At the RPBE level, MgTa2O6 (magnesium tantalum oxide) (P4_2/mnm) (compare: structure) shows a GGA-RPBE atomic volume of 11.98 Å3/atom and a ΔEf (RPBE) of -2.697 eV/atom. Experiment gives MgTa2O6 (P42/mnm) a volume of 11.38 Å³/atom (diffraction).

According to RPBE, La3SiN (Pnma) (compare: mixture) has a GGA-RPBE atomic volume of 25.85 Å3/atom, a ΔEf (RPBE) of -0.765 eV/atom and a largest magnetic moment on any atom in GGA-RPBE of 0.00 μB.

At the RPBE level, IrGa4Al intermetallic (I4/mcm) (compare: elements) shows a GGA-RPBE atomic volume of 17.56 Å3/atom and a ΔEf (RPBE) of -0.310 eV/atom.

According to RPBE, PrPdZn intermetallic (P-62m) (compare: structure) (remark: 4f levels left out) has a GGA-RPBE atomic volume of 22.42 Å3/atom and a ΔEf (RPBE) of -0.666 eV/atom.

According to RPBE, Ti4Rh4SnSb3 (P-43m) (compare: mixture) has a GGA-RPBE atomic volume of 19.79 Å3/atom and a ΔEf (RPBE) of -0.737 eV/atom.

According to RPBE, Cu7Ag intermetallic (Fm-3m) (compare: elements) has a GGA-RPBE atomic volume of 13.22 Å3/atom and a ΔEf (RPBE) of 0.057 eV/atom.

According to RPBE, Nb3AlC2 (niobium aluminum carbide) (P6_3/mmc) (compare: elements) has a GGA-RPBE atomic volume of 13.71 Å3/atom and a ΔEf (RPBE) of -0.549 eV/atom.

According to RPBE, Ta3Cr3N (tantalum chromium nitride) (Fd-3m) (compare: mixture) has a GGA-RPBE atomic volume of 13.63 Å3/atom, a ΔEf (RPBE) of -0.398 eV/atom and a largest magnetic moment on any atom in GGA-RPBE of 0.33 μB.